Calculations on RbSbTe2 (R-3m) with r2SCAN+rVV10 yield an enthalpy of formation of -0.61 eV atom⁻¹.

With r2SCAN+U, we obtain for YFeW2O8 (P-1) an enthalpy of formation of -2.51 eV atom⁻¹.

Calculations on Zr3V2Ge3 (P63/mcm) with r²SCAN yield an enthalpy of formation of -0.75 eV atom⁻¹.

With r²SCAN, we obtain for B1 zirconium nitride an enthalpy of formation of -1.94 eV atom⁻¹. As measured, it has a formation enthalpy of -365.3 kJ/mol, or -1.893 eV/atom (298 K, NIST-JANAF thermochemical tables).

With r²SCAN, we obtain for Sr2LuRuO6 (P21/c) an enthalpy of formation of -2.75 eV atom⁻¹.

With r²SCAN, we obtain for Co2CuGe2 (P-6m2) an enthalpy of formation of 0.12 eV atom⁻¹.

Calculations on Y2IrO6 (P212121) with r²SCAN yield an enthalpy of formation of -2.51 eV atom⁻¹.

Calculations on ZrCoSn (P-62m) with r²SCAN yield an enthalpy of formation of -0.44 eV atom⁻¹.